Simulation summary

Formula  Symmetry  Case  Functional  Remark  Result  lab value
Al-Ag-Cu compound AlAgCu  Imma  -  rev-vdW-DF2  doubtful: it includes the strain energy of another functional's geometry  ΔE_f 0.09 eV atom⁻¹  -
NaBaNbBiO6  F-43m  at 12 GPa  PBEsol  -  atomic volume 13.5 Å³ per atom  -
YIn2N3 (yttrium indium nitride)  C2/c  -  r2SCAN  -  density ρ 7.471 g/cm³; nearest-neighbor distance averaged over all atoms 2.320 Å; cell parameter a 5.745 Å; b-axis length 10.13 Å; unit-cell parameter c 5.806 Å; lattice parameter β (conventional cell) 108.4 degrees  -
3R-NbS2  R3m  -  GFN1-xTB (tight binding)  -  electronic DOS in a window of about ±0.2 eV centered on the Fermi energy 1.393 states/eV per atom; average v_F 1.165 10⁵ m/s  -
Co2 Ge1 Si1  P21  -  PBE  -  cell parameter a 4.535 Å; b-axis length 4.537 Å; unit-cell parameter c 4.550 Å; density ρ 7.752 g/cm³; nearest-neighbor distance averaged over all atoms 2.345 Å; lattice parameter β (conventional cell) 90.61 degrees  -
Mo1 Se1 Te1  -  2D sheet  HSE06  doubtful  ionization energy 5.90 eV  -
Pb2ZrTiO6 (lead zirconium titanium oxide)  Pmm2  biaxially strained by +1% in the (100) plane  PBEsol  -  cell parameter a 3.973 Å; b-axis length 8.014 Å; unit-cell parameter c 4.307 Å; density ρ 7.865 g/cm³; nearest-neighbor distance averaged over all atoms 2.034 Å; shortest center-to-vertex distance in the O coordination polyhedron 1.760 Å  -
Pr-Al-Sn compound PrAlSn  I41md  -  SevenNet-0 (machine-learned potential)  without LO-TO splitting  top zone-centre optical mode 315 cm-1  -
HfSnS4 (hafnium tin sulfide)  P-4m2  at 1.5 GPa  PBE  -  theoretical band gap E_g 0.00 eV  -
Ba2ZrSnO6  P4/mmm  at 12 GPa  WC  -  theoretical direct gap E_g,dir 4.405 eV  BaZr0.5Sn0.5O3 (alloy, Pm-3m) at ambient pressure: band gap 4.2 eV (UV-vis diffuse reflectance at room temperature)
defect chalcopyrite CdGa2Se4  -  +1.5% biaxial strain in (110), no Poisson relaxation  PET-OMat-S (machine-learned potential)  -  energy relative to the unstrained structure 2.957 meV per atom; average of the two in-plane principal stresses (tension taken as positive) 1.119 GPa  -
Li2FeO3  Cmc21  +2% biaxial strain in the (100) plane  PET-OMat-S (machine-learned potential)  -  energy relative to the unstrained structure 3.879 meV per atom; average of the two in-plane principal stresses (tension taken as positive) 2.695 GPa  -
AlN (aluminum nitride)  F-43m  -  PBEsol  -  theoretical band gap E_g 3.18 eV  band gap 5.34 eV (zinc blende, indirect)
BaCaTi2O6  Fm-3m  -  PBEsol  -  minimum optical phonon frequency ω_min at the Γ point (imaginary modes negative) -142.8 cm-1; average electronic part of the relative permittivity 6.564; long-wavelength index of refraction (isotropic average) 2.562; Δn (n_e − n_o) 0.000  -
C8 Si7 Sn1  P3m1  -  PBEsol  -  hole effective mass (harmonic mean over directions) 0.612 m_0  -
wurtzite GaN  P63mc  -1% [0001] uniaxial strain  PBEsol  -  atomic volume 11.3 Å³ per atom  unstrained GaN (P63mc): volume 11.52 Å³/atom (diffraction)
Nb1 Pt2 S2 Te4  P3m1  biaxially strained by +1% in the (0001) plane  LDA  -  electronic DOS in a window of about ±0.2 eV centered on the Fermi energy 0.588 states/eV per atom  -
hexagonal InGaO3  -  -  LDA  -  theoretical direct gap E_g,dir 1.982 eV  InGaO3 (β-Ga2O3 type, C2/m): band gap 3.3 eV (approximate)
GaAl2P3 (gallium aluminum phosphide)  P3m1  biaxially strained by -2.4% in the (0001) plane  PET-OMat-S+D3(BJ) (machine-learned potential)  -  energy relative to the unstrained structure 14.53 meV per atom; average of the two in-plane principal stresses (tension taken as positive) -4.907 GPa  -
Li5 O5 Sb1  C2/m  +3% [001] uniaxial strain  PBEsol  without LO-TO splitting  top zone-centre optical mode 693 cm-1  -
TiPtSi2  P4/mmm  -  PBE  doubtful: the cell is unstable against strain in DFT  elastic constant C11 172.2 GPa; elastic constant C12 195.2 GPa; elastic constant C13 132.0 GPa; elastic constant C33 233.6 GPa; elastic constant C44 23.35 GPa  -
Cd3 Mg4 S4 Se3  R3m  biaxially strained by +2.4% in the (11-20) plane  PBEsol  doubtful: the differences between the cells may be largely numerical noise or rounding  hole effective mass (harmonic mean over directions) 0.424 m_0  -
CaPdCoAs2  P-4m2  -  optB86b-vdW  -  net magnetic moment μ 0.00 μB per atom  -
CdI2  -  sheet  r2SCAN  -  ionization energy 6.61 eV  -